First-principles data

Sr2SiN2F2 [P-3m1, #164] by GGA-PBEsol => compression modulus 64 GPa
LaCuSe2 [Pmma, #51] by r²SCAN => average volume per atom 28 Å³ per atom [expt.: LaCuSe2 (P21/c): volume 23.06 Å³/atom (diffraction)]
B2NP [P-4m2, #115] by PET-OMat-S (machine-learned potential) => ΔHf -0.3 eV/atom
Cu2CdSnSTe3 [Cm, #8] by HSE => calculated minimum direct band gap 0.778 eV